crystal & symmetry & case & theory & mean atomic volume [A^3/atom] & experiment \\
\hline
alpha-PbO2-type GeO2 & Pbcn & - & PBEsol+D3(BJ) & 9.2 & GeO2 (P42/mnm): volume 9.22 Å³/atom (diffraction) \\
NiH$_{3}$ & Pm-3m, cubic & - & MACE-MPA-0 (machine-learned potential) & 4.6 & - \\
Ga6AlP6As & R3m & at 3 GPa & DFT (PBEsol) & 19.8 & - \\
TaNi4Al5 & P4/mmm & +1% biaxial strain in the (001) plane & r2SCAN meta-GGA & 12.8 & - \\
B$_{2}$Al$_{5}$As$_{4}$Sb$_{3}$ & R3m, rhombohedral & - & r2SCAN meta-GGA & 22.8 & - \\
Ca$_{2}$Co$_{3}$Au & R-3m, rhombohedral & - & DFT (PBEsol) & 16.2 & - \\
CH$_{4}$N$_{2}$O & Pnma, orthorhombic & at 2 GPa & r2SCAN+D3(BJ) & 7.2 & - \\
MgCdS2 & P3m1 & - & PET-OMAD-S (machine-learned potential) & 23.6 & - \\
InAlPSb & P3m1 & - & PBE0-1/3 & 27.0 & - \\
NiAgGa$_{4}$ & P4/mmm, tetragonal & -2% uniaxial strain along [001] & BEEF-vdW & 18.1 & - \\
NbMoAl$_{6}$ & Cmmm, orthorhombic & - & DFT (PBEsol) & 15.2 & - \\
Pd$_{2}$CoNi$_{4}$ & Imm2, orthorhombic & - & MACE-MPA-0 (machine-learned potential) & 12.3 & - \\
CoAg & R-3m & - & DFT (PBEsol) & 13.7 & - \\
ordered Mg$_{0.5}$Zn$_{0.5}$Pd & P4/mmm, tetragonal & P4/mmm order with 33% unlike pairs & DFT (PBEsol) & 14.6 & - \\
MnRhCoAl & F-43m, cubic & - & SevenNet-0 (machine-learned potential) & 13.0 & - \\
RbAuF6 & R-3m & - & PET-MAD-S 1.6 (machine-learned potential) & 16.5 & - \\